Relaxed structures from a DFT study of interstitial Ag in Y3Al5O12 (Ia-3d)

They can include metastable forms and reference structures, such as a clean host or a free molecule. Learned potentials proposed many of the starting structures, and made any amorphous part.

A periodic cell (AgAl20O48Y12, charge +1), relaxed in r2SCAN with forces of up to 0.31 eV/Å left:
81
Lattice="6.0052 6.0052 -6.0052 6.0052 6.0052 6.0052 6.0052 -6.0052 -6.0052" pbc="T T T"
O 11.705 0.672 -10.362
Al 10.921 -0.835 -9.921
O 13.235 2.419 -8.646
O 8.959 1.464 -8.216
Ag 10.689 0.49 -7.892
Al 12.033 3.05 -7.502
O 8.3 3.545 -7.149
O 7.787 -0.389 -6.574
O 6.669 -4.153 -6.429
O 12.611 4.269 -6.384
O 11.534 1.836 -6.296
Al 6.115 -5.878 -6.093
Y 14.853 4.491 -6.11
Al 9.048 -1.467 -6.022
Al 9.047 4.576 -5.961
Y 8.857 1.585 -5.932
O 6.581 1.746 -5.723
O 10.281 -0.309 -5.431
O 5.434 4.259 -5.393
O 7.846 5.731 -5.377
O 13.786 6.422 -5.417
O 8.438 -2.599 -4.8
O 14.366 2.597 -4.824
O 9.69 3.404 -4.8
Y 5.978 -2.984 -4.514
Al 6.081 2.836 -4.496
Y 12.008 3.087 -4.477
O 6.354 -0.595 -4.227
O 11.658 5.431 -4.236
O 12.404 0.648 -4.087
O 15.279 4.725 -3.794
O 8.688 1.159 -3.614
O 9.446 7.279 -3.614
O 7.369 3.363 -3.489
O 4.792 2.368 -3.402
O 13.149 8.542 -3.414
Al 9.029 -2.969 -3.033
Y 4.511 -0.001 -2.999
Al 7.508 -0.013 -3.03
Y 10.502 0.015 -2.96
Al 9.07 2.993 -3.004
Al 14.988 2.98 -3.022
Al 10.545 6.03 -3.017
Y 13.563 6.041 -3.009
Y 7.599 6.092 -3.032
O 4.769 -2.402 -2.598
O 10.813 2.412 -2.621
O 13.238 3.638 -2.645
O 8.619 -1.22 -2.401
O 2.659 1.232 -2.368
O 9.386 4.823 -2.422
O 5.839 4.89 -2.433
O 6.395 0.599 -1.807
O 11.669 6.61 -1.807
Y 6.117 2.908 -1.541
Al 12.03 3.053 -1.517
Y 12.017 9.022 -1.547
O 3.633 3.429 -1.263
O 8.465 2.632 -1.207
O 9.637 8.657 -1.218
O 4.247 -0.32 -0.608
O 10.237 0.332 -0.57
O 7.761 6.377 -0.613
O 11.38 4.218 -0.376
Al 6.006 0.049 0.006
Al 9.042 1.508 0.034
Y 3.065 1.574 -0.024
Y 9.021 4.506 -0.02
Al 12.003 5.971 -0.04
Al 9.017 7.504 -0.019
O 5.402 1.833 0.348
O 6.579 4.283 0.307
Al 6.124 6.079 0.261
O 10.219 6.367 0.574
O 9.604 2.66 1.25
Al 5.949 3.087 1.458
O 8.634 4.839 2.393
O 4.769 3.697 2.621
Al 8.925 3.101 3.028
Al 7.534 6.019 3.088
O 6.374 5.4 4.264

A periodic cell (AgAl20O48Y12, charge +3), relaxed in r2SCAN with forces of up to 0.36 eV/Å left:
81
Lattice="6.0052 6.0052 -6.0052 6.0052 6.0052 6.0052 6.0052 -6.0052 -6.0052" pbc="T T T"
O 11.638 0.651 -10.095
Al 10.519 -0.306 -9.05
O 13.183 2.66 -8.562
O 9.564 1.11 -8.335
Ag 11.451 1.781 -8.187
O 8.518 3.357 -7.278
O 7.8 -0.354 -6.667
O 6.586 -4.228 -6.391
O 11.348 1.628 -6.219
O 12.684 4.291 -6.219
Al 8.987 -1.519 -6.036
Y 8.99 1.494 -5.96
Al 9.058 4.503 -6.032
Y 15.04 4.499 -5.921
Al 11.99 6.034 -5.876
O 6.626 1.814 -5.648
O 10.208 -0.446 -5.369
O 7.778 5.604 -5.43
O 13.809 6.419 -5.347
O 8.396 -2.655 -4.795
O 14.404 2.567 -4.795
O 9.631 3.387 -4.799
Y 6.049 -2.868 -4.68
Al 6.022 2.998 -4.499
Y 12.016 2.984 -4.546
O 6.406 -0.54 -4.34
O 12.349 0.559 -4.205
O 11.636 5.426 -4.158
O 8.716 1.253 -3.667
O 15.293 4.708 -3.651
O 9.306 7.196 -3.57
O 4.812 2.401 -3.357
O 7.257 3.546 -3.364
O 13.264 8.405 -3.342
Al 7.519 0.154 -3.196
Y 4.426 0.128 -3.149
Y 7.566 5.796 -3.071
Y 10.515 -0.019 -3.009
Al 9.073 2.993 -3.008
Al 14.952 2.953 -3.001
Al 10.496 6.023 -2.972
Y 13.473 5.993 -3
O 4.942 -2.073 -2.742
O 10.803 2.343 -2.658
O 13.208 3.597 -2.666
O 8.397 -1.224 -2.431
O 2.597 1.211 -2.38
O 9.414 4.754 -2.391
Al 6.567 -1.741 -1.918
O 6.366 0.293 -1.857
O 5.652 5.213 -1.802
O 11.634 6.68 -1.804
Al 12.002 2.98 -1.559
Y 6.017 2.965 -1.473
Y 12.017 9.024 -1.484
O 8.41 2.585 -1.225
O 3.583 3.351 -1.237
O 9.593 8.696 -1.235
O 7.751 6.349 -0.68
O 4.244 -0.334 -0.566
O 10.23 0.343 -0.585
O 11.409 4.24 -0.458
Al 11.998 6.046 -0.083
Al 8.958 7.507 -0.072
Y 2.997 1.479 -0.019
Al 9.034 1.502 0.027
Y 9.008 4.505 -0.049
Al 6.016 5.882 0.067
O 5.418 1.785 0.375
O 6.652 4.168 0.387
O 11.416 10.272 0.449
O 10.207 6.389 0.524
O 9.649 2.657 1.251
Al 6.026 2.983 1.524
O 8.618 4.847 2.337
O 4.789 3.599 2.64
Al 8.954 3.151 2.933
Al 3.066 2.969 2.967
Al 7.486 6.011 3.007
O 6.371 5.362 4.208
Al 6.028 6 5.938

A periodic cell (AgAl20O48Y12, charge +3, atomic moments summing to 1.8 μB), relaxed in r2SCAN with forces of up to 0.12 eV/Å left:
81
Lattice="6.0052 6.0052 -6.0052 6.0052 6.0052 6.0052 6.0052 -6.0052 -6.0052" pbc="T T T"
O 11.655 0.613 -10.229
Al 10.488 -0.138 -9.13
O 13.259 2.63 -8.679
O 9.463 1.213 -8.452
Ag 11.483 1.854 -7.992
O 8.479 3.34 -7.265
O 7.799 -0.362 -6.648
O 6.604 -4.236 -6.428
O 12.709 4.243 -6.256
Al 8.994 -1.523 -6.04
O 11.248 1.602 -6.03
Al 9.047 4.501 -6.044
Y 8.945 1.502 -5.945
Y 15.063 4.497 -5.913
Al 12.007 6.014 -5.917
O 6.608 1.784 -5.62
O 7.796 5.617 -5.439
O 13.811 6.399 -5.366
O 10.197 -0.462 -5.328
O 8.408 -2.674 -4.83
O 14.421 2.584 -4.778
O 9.601 3.418 -4.783
Y 6.031 -2.978 -4.669
Al 6.007 3 -4.501
Y 12.022 3.028 -4.523
O 6.391 -0.599 -4.303
O 12.381 0.536 -4.159
O 11.643 5.414 -4.183
O 8.698 1.288 -3.664
O 15.338 4.727 -3.641
O 9.354 7.194 -3.61
O 7.21 3.612 -3.355
O 13.211 8.384 -3.366
O 4.819 2.365 -3.35
Al 7.527 0.16 -3.211
Y 4.449 0.092 -3.108
Y 7.556 5.881 -3.097
Y 10.523 0.007 -2.986
Al 9.052 3.028 -3.007
Al 10.508 6.009 -2.985
Y 13.485 5.986 -2.996
O 5.005 -2.211 -2.653
O 10.796 2.38 -2.659
O 13.229 3.608 -2.651
O 8.441 -1.204 -2.456
O 2.619 1.202 -2.384
O 9.389 4.783 -2.38
Al 6.692 -1.771 -1.962
O 6.393 0.256 -1.859
O 5.602 5.462 -1.801
O 11.638 6.644 -1.796
Al 12.01 2.987 -1.558
Y 5.992 3.034 -1.491
Y 11.995 9.006 -1.488
O 3.626 3.372 -1.25
O 8.381 2.604 -1.237
O 9.584 8.682 -1.239
O 4.25 -0.357 -0.603
O 10.221 0.351 -0.612
O 7.727 6.382 -0.638
O 11.405 4.219 -0.438
Al 11.988 6.012 -0.065
Y 3.013 1.477 -0.042
Al 9.013 1.504 -0.004
Y 9.004 4.508 -0.036
Al 8.965 7.51 -0.049
Al 6.01 5.9 0.132
O 5.431 1.779 0.322
O 6.625 4.183 0.37
O 11.403 10.232 0.408
O 10.201 6.377 0.546
O 9.632 2.656 1.222
Al 5.999 2.975 1.499
O 8.655 4.79 2.396
O 4.789 3.6 2.631
Al 3.084 2.963 2.938
Al 8.907 3.033 2.937
Al 7.508 5.971 3.047
Al 8.972 8.968 3.002
O 6.368 5.342 4.23
Al 6.022 5.991 5.965

A periodic cell (AgAl20O48Y12, charge -1), relaxed in r2SCAN with forces of up to 0.25 eV/Å left:
81
Lattice="6.0052 6.0052 -6.0052 6.0052 6.0052 6.0052 6.0052 -6.0052 -6.0052" pbc="T T T"
Ag 10.835 1.469 -9.742
Al 10.473 -0.609 -8.764
O 13.33 2.574 -8.62
O 9.37 0.718 -8.103
Al 11.983 3.021 -7.569
O 8.475 3.383 -7.258
O 7.721 -0.408 -6.46
O 11.423 1.81 -6.394
O 12.575 4.24 -6.39
O 6.706 -4.096 -6.326
Y 14.979 4.49 -6.053
Al 9.083 -1.424 -6.019
Al 5.996 0.116 -5.98
Y 9 1.506 -5.978
Al 9.036 4.528 -6.018
Al 5.959 5.881 -5.938
O 6.616 1.897 -5.608
O 7.79 5.637 -5.436
O 13.773 6.386 -5.4
O 10.269 -0.328 -5.35
O 8.602 -2.577 -4.785
O 14.35 2.592 -4.821
O 9.647 3.398 -4.81
Y 6.404 -2.633 -4.578
Y 11.989 3.029 -4.527
Al 5.958 3.281 -4.504
O 6.398 -0.423 -4.181
O 12.374 0.67 -4.201
O 11.614 5.416 -4.224
O 5.699 5.108 -4.063
O 15.186 4.683 -3.724
O 8.729 1.217 -3.609
O 9.372 7.229 -3.646
O 4.784 2.481 -3.378
O 7.321 3.46 -3.344
O 13.275 8.395 -3.331
Y 10.545 0.011 -2.969
Y 4.521 0.12 -3.02
Al 7.556 0.097 -2.962
Al 9.04 3.004 -3.006
Al 14.95 2.99 -3.049
Y 7.401 6.045 -3.003
Al 10.482 6.018 -3.014
Y 13.507 5.978 -2.995
Al 9.088 9.012 -2.982
O 4.78 -2.204 -2.661
O 10.799 2.413 -2.615
O 13.176 3.612 -2.633
O 8.677 -1.154 -2.392
O 2.646 1.302 -2.356
O 9.365 4.812 -2.4
O 6.393 0.637 -1.759
O 11.634 6.612 -1.791
O 5.752 5.243 -1.586
Y 6.127 2.974 -1.49
Al 11.985 3.034 -1.474
Y 12.01 8.902 -1.523
O 3.632 3.533 -1.306
O 9.6 8.579 -1.259
O 8.448 2.625 -1.221
O 4.211 -0.305 -0.606
O 7.79 6.394 -0.6
O 10.236 0.419 -0.515
O 11.364 4.279 -0.365
Y 9.02 4.559 -0.064
Al 5.993 0.011 0.01
Y 2.997 1.531 -0.001
Al 8.979 1.528 0.039
Al 8.999 7.515 -0.02
O 11.235 10.098 0.007
Al 6.042 6.015 0.058
O 5.409 1.82 0.381
O 6.698 4.216 0.458
O 10.233 6.427 0.608
O 9.324 2.786 1.223
Al 6.055 3.002 1.523
O 8.618 4.976 2.404
O 4.846 3.614 2.659
Al 8.924 3.299 2.964
Al 7.492 6.138 3.039
O 6.402 5.511 4.243

A periodic cell (AgAl20O48Y12, atomic moments summing to 0.8 μB), relaxed in r2SCAN with forces of up to 0.14 eV/Å left:
81
Lattice="6.0052 6.0052 -6.0052 6.0052 6.0052 6.0052 6.0052 -6.0052 -6.0052" pbc="T T T"
O 11.639 -0.066 -10.14
Ag 10.569 1.646 -9.366
Al 10.511 -0.658 -8.802
O 13.283 2.448 -8.672
O 9.394 0.453 -7.956
Al 12.033 3.049 -7.54
O 8.477 3.395 -7.272
O 7.688 -0.452 -6.475
O 11.44 1.808 -6.401
O 12.646 4.233 -6.362
O 6.566 -4.178 -6.234
Al 9.064 -1.442 -6.048
Y 9.009 1.48 -5.991
Al 9.052 4.526 -6.026
Y 14.998 4.504 -6.013
Al 5.996 5.946 -5.977
Al 12.022 6.009 -5.989
O 6.652 1.821 -5.676
O 10.267 -0.355 -5.363
O 7.823 5.648 -5.447
O 13.791 6.401 -5.388
O 8.54 -2.591 -4.802
O 14.357 2.559 -4.795
O 9.642 3.38 -4.821
Y 6.299 -2.608 -4.539
Al 6.028 3.025 -4.538
Y 12.004 3.012 -4.515
O 6.388 -0.41 -4.214
O 12.363 0.653 -4.209
O 11.646 5.391 -4.222
O 15.253 4.625 -3.746
O 8.678 1.233 -3.625
O 9.399 7.233 -3.628
O 4.817 2.465 -3.368
O 7.263 3.582 -3.42
O 13.253 8.41 -3.322
Y 10.516 0.012 -3.003
Y 4.523 0.117 -3.01
Al 7.538 0.07 -2.978
Al 9.026 3.015 -3.043
Al 14.946 2.955 -3.03
Y 13.519 5.939 -2.966
Y 7.509 6.019 -3.005
Al 10.518 6.015 -3.027
O 4.941 -2.048 -2.637
O 10.788 2.391 -2.625
O 13.188 3.569 -2.592
O 8.643 -1.188 -2.418
O 9.381 4.804 -2.433
O 2.622 1.275 -2.325
O 6.409 0.637 -1.758
O 11.642 6.631 -1.81
O 5.812 5.2 -1.667
Y 6.127 2.953 -1.466
Al 11.964 2.984 -1.457
Y 11.989 8.977 -1.506
O 8.415 2.638 -1.277
O 3.652 3.478 -1.297
O 9.604 8.644 -1.232
O 4.24 -0.311 -0.588
O 10.219 0.396 -0.551
O 7.796 6.399 -0.624
O 11.354 4.264 -0.389
Y 9.029 4.572 -0.093
Y 3.016 1.524 0.016
Al 8.974 1.535 -0.017
Al 6.04 6.001 0.03
Al 11.993 6.079 -0.019
Al 9 7.52 -0.023
O 11.374 10.133 0.25
O 5.41 1.81 0.392
O 6.684 4.213 0.449
O 10.242 6.435 0.584
O 9.353 2.809 1.139
Al 6.031 3.005 1.527
O 8.62 4.982 2.378
O 4.823 3.618 2.658
Al 8.853 3.32 2.932
Al 3.059 3.009 3.006
Al 7.476 6.121 3.032
O 6.376 5.457 4.228

A periodic cell (AgAl20O48Y12, charge +2, atomic moments summing to 0.9 μB), relaxed in r2SCAN with forces of up to 0.25 eV/Å left:
81
Lattice="6.0052 6.0052 -6.0052 6.0052 6.0052 6.0052 6.0052 -6.0052 -6.0052" pbc="T T T"
O 11.692 0.629 -10.305
Al 11.026 -0.951 -9.93
O 13.238 2.433 -8.662
O 8.951 1.49 -8.206
Ag 10.535 0.402 -7.966
Al 12.027 3.051 -7.529
O 8.294 3.547 -7.15
O 7.79 -0.393 -6.604
O 6.657 -4.142 -6.411
O 11.483 1.761 -6.421
O 12.602 4.24 -6.381
Al 6.119 -5.863 -6.094
Y 14.862 4.504 -6.108
Al 9.033 -1.473 -6.024
Al 9.034 4.579 -5.957
Y 8.846 1.593 -5.902
O 6.596 1.721 -5.739
O 10.287 -0.307 -5.509
O 5.451 4.205 -5.416
O 7.834 5.738 -5.367
O 13.788 6.404 -5.41
O 8.44 -2.589 -4.794
O 14.396 2.642 -4.811
O 9.687 3.397 -4.801
Y 5.98 -2.968 -4.527
Al 6.092 2.775 -4.502
Y 12.007 3.06 -4.489
O 6.356 -0.599 -4.229
O 11.65 5.41 -4.241
O 12.389 0.669 -4.111
O 15.351 4.78 -3.693
O 8.677 1.166 -3.62
O 9.464 7.292 -3.615
O 7.337 3.382 -3.479
O 4.799 2.401 -3.387
O 13.163 8.526 -3.398
Al 9.041 -2.955 -3.035
Y 4.5 0.001 -3
Al 7.507 -0.018 -3.028
Al 9.064 3.005 -2.998
Al 14.989 2.989 -2.999
Al 10.541 6.022 -3.023
Y 13.515 6.032 -3.03
Y 7.63 6.153 -3.014
Y 10.498 0.033 -2.944
O 13.231 3.643 -2.661
O 4.759 -2.397 -2.611
O 10.81 2.413 -2.627
O 8.628 -1.21 -2.388
O 2.654 1.246 -2.369
O 9.373 4.826 -2.425
O 5.874 4.95 -2.329
O 6.391 0.588 -1.804
O 11.663 6.608 -1.816
Y 6.134 2.893 -1.519
Al 12.026 3.056 -1.523
Y 12.015 9.031 -1.54
O 3.638 3.424 -1.253
O 8.47 2.624 -1.205
O 9.637 8.667 -1.221
O 4.24 -0.323 -0.606
O 10.25 0.33 -0.556
O 7.769 6.397 -0.599
O 11.374 4.225 -0.386
Al 12.002 5.964 -0.052
Al 5.997 0.035 0.006
Al 9.045 1.505 0.045
Y 3.065 1.57 -0.01
Y 9.025 4.511 -0.021
Al 9.029 7.522 -0.007
Al 6.134 6.054 0.243
O 6.595 4.272 0.32
O 5.412 1.824 0.359
O 10.229 6.382 0.581
O 9.604 2.662 1.257
Al 5.96 3.078 1.469
O 8.622 4.858 2.382
O 4.782 3.715 2.618
Al 8.923 3.139 3.02
Al 7.526 6.041 3.074
O 6.372 5.423 4.257

A periodic cell (AgAl20O48Y12, charge +5), relaxed in r2SCAN:
81
Lattice="6.0052 6.0052 -6.0052 6.0052 6.0052 6.0052 6.0052 -6.0052 -6.0052" pbc="T T T"
O 11.607 0.763 -10.181
Al 10.867 -0.783 -9.675
O 13.2 2.273 -8.596
O 9.348 1.34 -8.317
Ag 11.296 1.513 -8.275
Al 12.688 3.832 -7.878
O 8.387 3.402 -7.234
O 7.786 -0.371 -6.588
O 6.606 -4.203 -6.436
O 11.319 1.663 -6.328
O 12.685 4.28 -6.253
Al 9.026 -1.509 -6.033
Al 9.038 4.511 -6.021
Y 8.937 1.504 -5.931
Y 14.956 4.503 -5.944
Al 12.008 6.032 -5.921
O 6.607 1.806 -5.637
O 10.236 -0.401 -5.379
O 7.79 5.663 -5.418
O 13.814 6.423 -5.374
O 5.409 4.398 -5.239
O 8.423 -2.662 -4.788
O 14.388 2.58 -4.8
O 9.593 3.38 -4.78
Y 6.059 -2.912 -4.703
Y 12.009 3.017 -4.546
Al 6.092 2.932 -4.447
O 6.316 -0.617 -4.236
O 12.367 0.576 -4.19
O 11.686 5.388 -4.193
O 15.264 4.721 -3.668
O 8.646 1.207 -3.609
O 9.44 7.201 -3.6
O 13.201 8.423 -3.359
O 4.813 2.44 -3.349
O 7.241 3.62 -3.304
Y 4.454 0.145 -3.078
Al 7.458 0.084 -3.096
Y 7.708 5.915 -3.051
Y 10.514 0.01 -3.018
Al 9.072 2.994 -2.976
Al 14.939 2.967 -2.995
Al 10.591 5.998 -2.983
Y 13.556 5.985 -2.993
O 10.803 2.339 -2.676
O 13.208 3.611 -2.671
O 5.021 -2.479 -2.576
O 8.266 -1.372 -2.406
O 2.605 1.224 -2.379
O 9.458 4.776 -2.388
O 5.577 5.5 -2.009
O 6.357 0.54 -1.806
O 11.685 6.666 -1.791
Al 11.992 3.006 -1.581
Y 12.033 8.99 -1.509
Y 6.085 2.847 -1.45
O 8.455 2.608 -1.208
O 3.64 3.379 -1.245
O 9.604 8.696 -1.229
O 4.251 -0.376 -0.63
O 10.243 0.312 -0.587
O 7.746 6.338 -0.638
O 11.4 4.231 -0.448
Al 11.983 6.016 -0.061
Y 3.046 1.5 -0.038
Al 9.056 1.506 0.038
Y 9.027 4.503 -0.02
Al 8.973 7.5 -0.046
Al 6.04 5.922 0.126
O 6.598 4.185 0.324
O 5.389 1.772 0.4
O 10.216 6.393 0.556
O 9.646 2.672 1.262
Al 5.985 3.008 1.501
O 8.681 4.819 2.41
O 4.792 3.659 2.643
Al 3.141 2.938 2.933
Al 8.883 3.083 2.966
Al 7.507 5.996 3.025
O 6.366 5.341 4.218
Al 6.081 6.062 5.867

A periodic cell (AgAl20O48Y12, charge +4, atomic moments summing to 0.9 μB), relaxed in r2SCAN with forces of up to 0.10 eV/Å left:
81
Lattice="6.0052 6.0052 -6.0052 6.0052 6.0052 6.0052 6.0052 -6.0052 -6.0052" pbc="T T T"
O 11.636 0.697 -10.098
Al 10.499 -0.277 -9.097
O 13.193 2.633 -8.56
O 9.553 1.129 -8.35
Ag 11.455 1.771 -8.16
O 8.494 3.347 -7.279
O 7.794 -0.358 -6.646
O 6.592 -4.229 -6.405
O 11.322 1.649 -6.208
O 12.699 4.279 -6.212
Al 9 -1.513 -6.038
Y 8.957 1.507 -5.952
Al 9.051 4.502 -6.043
Y 15.044 4.499 -5.914
Al 11.996 6.026 -5.884
O 6.612 1.801 -5.632
O 10.217 -0.424 -5.37
O 7.781 5.617 -5.438
O 13.809 6.416 -5.35
O 8.403 -2.654 -4.801
O 14.409 2.567 -4.788
O 9.614 3.397 -4.796
Y 6.054 -2.905 -4.686
Al 6.018 3 -4.495
Y 12.019 3.007 -4.539
O 6.375 -0.586 -4.313
O 12.358 0.568 -4.207
O 11.633 5.423 -4.165
O 8.701 1.258 -3.666
O 15.292 4.705 -3.657
O 9.322 7.199 -3.584
O 7.242 3.569 -3.356
O 4.816 2.387 -3.348
O 13.235 8.39 -3.349
Al 7.519 0.141 -3.209
Y 4.438 0.139 -3.133
Y 7.581 5.812 -3.094
Y 10.516 -0.004 -3.006
Al 9.067 2.999 -3.004
Al 14.953 2.956 -3.001
Al 10.501 6.022 -2.971
Y 13.468 5.983 -3.002
O 4.967 -2.206 -2.657
O 10.798 2.348 -2.665
O 13.21 3.603 -2.661
O 8.406 -1.239 -2.447
O 2.603 1.214 -2.38
O 9.412 4.761 -2.387
Al 6.628 -1.75 -1.906
O 6.377 0.256 -1.86
O 5.64 5.337 -1.814
O 11.636 6.669 -1.798
Al 11.998 2.98 -1.566
Y 6.024 2.985 -1.476
Y 12.003 9.016 -1.485
O 8.402 2.591 -1.226
O 3.613 3.373 -1.245
O 9.596 8.694 -1.236
O 7.745 6.359 -0.672
O 4.246 -0.347 -0.594
O 10.233 0.35 -0.588
O 11.404 4.227 -0.453
Al 11.985 6.032 -0.076
Al 8.961 7.508 -0.066
Y 3.011 1.484 -0.029
Al 9.027 1.506 0.024
Y 9.013 4.506 -0.046
Al 6.03 5.894 0.085
O 5.421 1.781 0.35
O 6.641 4.178 0.377
O 10.205 6.386 0.536
O 11.421 10.283 0.458
O 9.64 2.659 1.257
Al 6.014 2.98 1.51
O 8.648 4.833 2.368
O 4.792 3.609 2.63
Al 8.901 3.112 2.928
Al 3.091 2.967 2.957
Al 7.494 6.007 3.009
O 6.37 5.356 4.198
Al 6.035 5.998 5.914

A periodic cell (AgAl20O48Y12, charge +4, atomic moments summing to 0.9 μB), relaxed in r2SCAN with forces of up to 0.36 eV/Å left:
81
Lattice="6.0052 6.0052 -6.0052 6.0052 6.0052 6.0052 6.0052 -6.0052 -6.0052" pbc="T T T"
O 11.613 0.722 -10.176
Al 10.876 -0.817 -9.638
O 13.191 2.3 -8.605
O 9.341 1.342 -8.324
Ag 11.298 1.507 -8.282
Al 12.649 3.844 -7.878
O 8.404 3.417 -7.233
O 7.792 -0.366 -6.611
O 6.602 -4.204 -6.422
O 11.329 1.661 -6.326
O 12.679 4.288 -6.247
Al 9.014 -1.511 -6.038
Y 8.957 1.5 -5.952
Al 9.043 4.515 -6.009
Y 14.956 4.505 -5.942
Al 12.006 6.049 -5.92
O 6.617 1.814 -5.662
O 10.238 -0.415 -5.395
O 7.789 5.656 -5.41
O 13.814 6.429 -5.37
O 5.402 4.38 -5.237
O 8.416 -2.653 -4.785
O 14.384 2.578 -4.802
O 9.615 3.372 -4.787
Y 6.052 -2.893 -4.692
Al 6.095 2.915 -4.452
Y 12.004 3.012 -4.54
O 6.342 -0.561 -4.273
O 12.361 0.572 -4.191
O 11.684 5.402 -4.191
O 15.258 4.718 -3.665
O 8.669 1.194 -3.616
O 9.427 7.204 -3.596
O 4.81 2.442 -3.351
O 13.202 8.431 -3.351
O 7.278 3.564 -3.333
Y 4.452 0.102 -3.06
Al 7.461 0.095 -3.094
Al 9.117 8.944 -3.062
Y 10.515 -0.003 -3.021
Al 9.075 2.983 -2.983
Al 14.934 2.956 -2.994
Y 7.697 5.893 -3.046
Al 10.581 6.001 -2.984
Y 13.553 5.994 -2.988
O 10.804 2.335 -2.664
O 13.203 3.602 -2.67
O 5.017 -2.295 -2.642
O 8.255 -1.364 -2.397
O 2.607 1.211 -2.382
O 9.457 4.77 -2.391
O 5.646 5.304 -2.009
O 6.357 0.55 -1.804
O 11.674 6.672 -1.793
Al 11.994 3.004 -1.569
Y 6.064 2.899 -1.45
Y 12.034 9.006 -1.508
O 8.454 2.61 -1.206
O 3.608 3.36 -1.241
O 9.603 8.7 -1.223
O 4.248 -0.357 -0.601
O 10.236 0.308 -0.589
O 7.751 6.342 -0.645
O 11.402 4.237 -0.446
Al 11.992 6.025 -0.064
Y 3.038 1.501 -0.032
Al 9.057 1.507 0.036
Y 9.029 4.505 -0.017
Al 8.975 7.501 -0.046
Al 6.037 5.917 0.105
O 5.39 1.79 0.397
O 6.619 4.188 0.351
O 10.217 6.396 0.556
O 9.654 2.668 1.258
Al 5.987 3.013 1.508
O 8.658 4.817 2.392
O 4.781 3.654 2.647
Al 8.906 3.089 2.972
Al 7.502 5.993 3.024
O 6.364 5.349 4.229
Al 6.07 6.065 5.897

A periodic cell (AgAl20O48Y12, charge +3), relaxed in r2SCAN with forces of up to 0.26 eV/Å left:
81
Lattice="6.0052 6.0052 -6.0052 6.0052 6.0052 6.0052 6.0052 -6.0052 -6.0052" pbc="T T T"
O 11.655 0.506 -10.278
O 9.626 -1.313 -9.581
Al 10.556 0.082 -8.949
O 13.206 2.348 -8.665
O 9.348 1.209 -8.414
Al 12.015 2.941 -7.517
O 8.588 3.428 -7.048
O 7.834 -0.447 -6.639
O 11.459 1.719 -6.378
O 12.576 4.177 -6.388
O 6.632 -4.313 -6.335
Y 14.839 4.505 -6.229
Y 9.146 1.357 -6.056
Al 9.025 -1.576 -5.989
Al 6.036 -0.085 -6.025
Al 9.552 4.479 -5.941
O 6.777 1.732 -5.832
O 10.256 -0.457 -5.383
O 13.81 6.346 -5.35
Ag 7.41 3.537 -5.335
O 8.137 5.401 -5.218
O 8.36 -2.696 -4.808
O 14.486 2.654 -4.789
O 9.865 3.246 -4.73
Y 6.004 -3.018 -4.503
Y 12.149 2.877 -4.489
O 11.63 5.345 -4.262
O 6.392 -0.611 -4.244
O 12.426 0.516 -4.209
Al 5.023 3.697 -4.149
O 8.685 1.257 -3.627
O 9.388 7.181 -3.618
O 6.688 3.865 -3.495
O 4.657 2.264 -3.273
O 13.217 8.413 -3.286
Y 10.526 -0.088 -3.062
Al 7.531 0.032 -3.065
Y 4.522 -0.017 -3.034
Al 10.498 5.928 -3.047
Y 13.5 5.956 -2.99
Al 2.922 2.843 -2.872
Al 9.306 2.882 -2.914
Y 7.528 6.038 -2.919
O 4.771 -2.462 -2.613
O 10.96 2.272 -2.59
O 13.285 3.602 -2.612
O 8.614 -1.25 -2.486
O 9.355 4.692 -2.467
O 2.555 1.128 -2.319
O 6.475 0.617 -1.794
O 11.63 6.51 -1.815
O 5.64 5.422 -1.742
Y 11.774 8.84 -1.554
Y 6.038 2.905 -1.463
Al 12.108 2.95 -1.464
O 8.413 2.638 -1.28
O 9.536 8.58 -1.277
O 3.614 3.276 -1.168
O 4.371 -0.265 -0.704
O 10.1 0.387 -0.72
O 7.83 6.338 -0.591
O 11.435 4.154 -0.374
Al 11.771 0.064 -0.112
Al 6.07 0.03 -0.002
Y 3.014 1.452 0.026
Al 8.952 1.505 -0.021
Y 9.039 4.491 0.001
Al 6.059 5.938 0.02
Al 9.033 7.476 0.01
O 11.136 10.243 0.219
O 5.46 1.769 0.395
O 6.672 4.167 0.361
O 10.274 6.361 0.575
O 9.602 2.595 1.195
Al 6.043 2.992 1.512
O 8.664 4.74 2.413
O 4.76 3.568 2.583
Al 2.97 2.957 2.936
Al 9.006 2.976 2.952
Al 7.501 5.893 3.056
O 6.346 5.32 4.272
